DFT results

Within r²SCAN, CdSr (Pm-3m, cubic) is found to have a shear modulus of elasticity of 16.4 GPa, a tensile modulus of 40.9 GPa, a negative ratio of transverse to axial strain of 0.25, a volumetric mass density of 5.03 g cm⁻³, a B of 26.9 GPa and a universal anisotropy factor AU of 0.66.

Al5Fe4W (P4/mmm, tetragonal) was studied in r²SCAN, where its electronic density of states at the Fermi level N(EF) equals 0.38 per eV per atom.

C16H12N4O4Zn (C2/c) was studied in r²SCAN+rVV10, where its n(N 2p) per atom summed over filled states equals 3.5, its VBM-referenced center of mass of the occupied N 2p partial DOS equals -5.38 eV, its n(H 1s) per atom summed over filled states equals 0.7 and its VBM-referenced center of mass of the occupied H 1s partial DOS equals -6.27 eV.

Within r²SCAN, Ca3Ge2Zn (Pnma, orthorhombic) is found to have a nearest-neighbour Zn–Ge distance of 2.53 angstrom, a nearest-neighbour Ca–Ge distance of 3.02 angstrom and a nearest-neighbour Ca–Zn distance of 3.03 angstrom.

Cs3KCo2Br8 (P-3m1) was studied in r²SCAN+U+rVV10, where its calculated electronic band gap equals 3.23 eV.

Within r²SCAN, Zr2Pd3Cu (P4mm) is found to have an interband contribution to ε2 at 3 eV of 15 and an interband contribution to ε2 at 5 eV of 12.

Within r²SCAN, Hf2Nb2Pd (I4/mmm, tetragonal) is found to have an absolute value of eQV_zz/h at the niobium nucleus of 49.1 MHz, a max. NQR freq. (Nb) of 8.18 MHz, an electric field gradient Vzz at Pd of -8.80 ×10²¹ V/m², a Pd-site field-gradient asymmetry parameter of 0.00, an absolute value of eQV_zz/h at the palladium nucleus of 140 MHz and a max. NQR freq. (Pd) of 42.1 MHz.

Ac2CeCrO6 (Fm-3m, cubic) was studied in r²SCAN+U, where its n(Ac 6d) per atom summed over filled states equals 1.0, its mean energy of the filled actinium 6d states measured from the Fermi level equals -5.81 eV, its n(Ac 5f) per atom summed over filled states equals 0.3, its mean energy of the filled actinium 5f states measured from the Fermi level equals -5.37 eV, its n(O 2p) per atom summed over filled states equals 4.8 and its mean energy of the filled oxygen 2p states measured from the Fermi level equals -5.48 eV.

C15H8BrCl2FO (Pc, monoclinic) was studied in r²SCAN+rVV10 shifted to the HSE06 gap, where its direct absorption onset at α = 1 μm⁻¹ equals 3.33 eV, its calculated excess of the optical onset over the energy gap equals 0.03 eV, its direct absorption onset at α = 10 μm⁻¹ equals 3.36 eV, its direct-transition absorption coefficient α(589 nm) equals 0.00 per μm and its ideal PCE at 0.5 μm absorber thickness (direct transitions only) equals 2.1 %.

Within r²SCAN, MnRh12Pt3 (P4/mmm) is found to have a N(EF) with SOC of 1.32 per eV per atom and a cohesive energy per atom with spin-orbit coupling (SOC) of 5.18 eV per atom.

Within r²SCAN, In2Pt3Sc (Cmmm, orthorhombic) is found to have a volume of 17.6 Å^3/atom.

Within r²SCAN+rVV10, Rb4PbP2S8 (Ibam) is found to have an electric field gradient Vzz at Pb of -8.43 ×10²¹ V/m², a Pb-site field-gradient asymmetry parameter of 0.70, an electric field gradient Vzz at P of 1.15 ×10²¹ V/m² and a P-site field-gradient asymmetry parameter of 0.31.

Sc2MgSn3 (C2/c) was studied in r²SCAN, where its calculated electronic band gap equals 0.00 eV.

Within r²SCAN+rVV10, Bi3InPd (C2/m, monoclinic) is found to have a reflectance (λ = 450 nm) of 67 %, a reflectance (λ = 550 nm) of 69 %, a reflectance (λ = 633 nm) of 69 % and a reflectance (λ = 650 nm) of 69 %.

Within r²SCAN, CoIrY (Imma, orthorhombic) is found to have a magnetic moment per atom of 0.58 Bohr magnetons per atom.

Within r²SCAN+rVV10, C2H6AlCl3Te (Pbcm) is found to have a VBM-referenced center of mass of the occupied Te 5s partial DOS of -9.96 eV, a n(Te 5p) per atom summed over filled states of 3.6, a VBM-referenced center of mass of the occupied Te 5p partial DOS of -1.85 eV, a n(Cl 3p) per atom summed over filled states of 5.5 and a VBM-referenced center of mass of the occupied Cl 3p partial DOS of -2.07 eV.

Within HSE, schneiderhöhnite (As5Fe4O13) is found to have a calculated electronic band gap of 1.62 eV.

Ba2IrSi (R3m) was studied in r²SCAN+rVV10, where its reflectance (λ = 450 nm) equals 41 %, its reflectance (λ = 550 nm) equals 46 %, its reflectance (λ = 633 nm) equals 46 % and its reflectance (λ = 650 nm) equals 46 %.

BaBr4Pt (I-4m2, tetragonal) was studied in r²SCAN+rVV10, where its density-of-states mass of conduction electrons equals 1.9 m_0, its effective density of states at the conduction band edge at 300 K equals 6.5e+19 cm⁻³, its energy separation to the next conduction band equals 3.04 eV, its valence-band hole effective mass equals 3.7 m_0, its hole DOS effective mass equals 8.7 m_0 and its valence band effective density of states Nv at 300 K equals 6.4e+20 cm⁻³.

Within r²SCAN+rVV10, InLaMgSe3 (Cmcm, orthorhombic) is found to have a valence-band separation Ev1 − Ev2 of 0.45 eV.

Within r²SCAN, Ba2Co5Ge4 (C2/m) (remark: metallic, and in good metals electrons carry most of the heat) is found to have a bulk/shear modulus ratio of 1.71, a vl of 4.14 km s⁻¹, a transverse speed of sound of 2.37 km s⁻¹, a Debye sound velocity vD of 2.64 km s⁻¹, a Debye temperature of 292 K and a κ_min of 0.68 W/m-K.

Within r²SCAN, Ag6Mg5Mn (Immm, orthorhombic) is found to have a magnetic moment per atom of 0.00 Bohr magnetons per atom.

Mg5Sc4Y (P4/mmm, tetragonal) was studied in r²SCAN, where its calculated electronic band gap equals 0.00 eV.

BaN4Ta2 (Cc, monoclinic) was studied in r²SCAN, where its average Bader volume of Ba equals 28.6 Å^3, its average Bader volume of Ta equals 12.7 Å^3 and its average Bader volume of N equals 20.4 Å^3.

Within r²SCAN+U, MnO9Sb2Sr3 (P-3m1, trigonal) is found to have a 11 component of the elastic stiffness tensor in Voigt notation of 249 GPa, a 12 component of the elastic stiffness tensor in Voigt notation of 95.6 GPa, a 13 component of the elastic stiffness tensor in Voigt notation of 91.8 GPa, a 33 component of the elastic stiffness tensor in Voigt notation of 264 GPa, a 44 component of the elastic stiffness tensor in Voigt notation of 69.4 GPa and a 14 component of the elastic stiffness tensor in Voigt notation of 1.8 GPa.

Within r²SCAN, CsFeHfS3 (P-1, triclinic) is found to have a magnetic moment per atom of 0.00 Bohr magnetons per atom.

calcite-type ScBO3 (R-3c) was studied in r²SCAN shifted to the HSE06 gap, where its refractive index extrapolated to infinite wavelength equals 1.82, its high-frequency dielectric constant ε∞ equals 3.32, its index of refraction n for 589 nm light equals 1.84, its long-wavelength birefringence equals 0.059, its birefringence at a wavelength of 589 nm equals 0.061 and its constringence equals 52. As measured, ScBO3 (R-3c) has a refractive index of 1.78 (at 589 nm, least principal value, handbook value in mineralogists' notation).

Within r²SCAN, IrNa4O8Pd3 (C2/m, monoclinic) is found to have a volume of 11.9 Å^3/atom.

Within r²SCAN shifted to the HSE06 gap, Rb2Cd(CO3)2 (R-3m) is found to have a refractive index extrapolated to infinite wavelength of 1.64, a high-frequency dielectric constant ε∞ of 2.68, an index of refraction n for 589 nm light of 1.65, a long-wavelength birefringence of 0.147, a birefringence at a wavelength of 589 nm of 0.157 and a constringence of 60.

C3H7ClN6 (C2/m, monoclinic) was studied in r²SCAN+rVV10, where its enthalpy of formation equals -0.34 eV per atom.

Within r²SCAN+U, Ba2CaBi2CuF14 (C2/c) is found to have an average Ba Bader charge of 1.76 e, an average Ca Bader charge of 1.70 e, an average Bi Bader charge of 2.23 e, an average Cu Bader charge of 1.43 e and an average F Bader charge of -0.79 e.

Within r²SCAN, Lu2O6W (P2/c, monoclinic) is found to have an electron effective mass of 4.30 m_0.